First-principles data

Calculations on La2WO6 (I-42m, #121) with HSE yield a calculated E_gap of 5.6 eV.
Calculations on orthorhombic CuGeO3 (Pmma, #51) with r2SCAN+U+rVV10 yield an incompressibility of 66 GPa. In experiments on it, the bulk modulus is 40 GPa (energy-dispersive synchrotron X-ray diffraction).
With r2SCAN+rVV10, we obtain for NbTe4 (P4/mcc, #124) a modulus of rigidity (G) of 25 GPa and an E of 63 GPa.
With r²SCAN, we obtain for the (061) surface plane of Hf3Zr2Ni2 (Cmmm, #65) (no spin) an E_surf of 1.8 J m-2.
With r²SCAN, we obtain for the (110) surface plane of TaCo2B2 (I4/mmm, #139) (no spin) a work function φ of 4.3 eV.
With PBEsol+DMFT at 600 K with U = 6.6 eV and a fixed double counting, paramagnetic, we obtain for Fe9Co2 (C2/m, #12) (u: 6.6, double counting: fixed, bands: pbesol, kelvin: 600) a paramagnetic DMFT band gap of 0.0 eV, a max. long-lived local moment m_z (DMFT, PM phase) of 2.04 μB and a maximum DMFT instantaneous local moment √⟨m_z²⟩ of 2.48 μB.
With HSE, we obtain for Sr(N3)2 (Fddd, #70) a Heyd–Scuseria–Ernzerhof (HSE06) bulk modulus B of 38.5 GPa, a G_HSE06 of 18 GPa and a Young's modulus E from the HSE06 hybrid functional of 47 GPa. Experimentally, it has a bulk modulus of 49.1 GPa.
Calculations on YSe2S (Cmcm, #63) with HSE06+D3 yield an average volume per atom of 21 A^3/atom.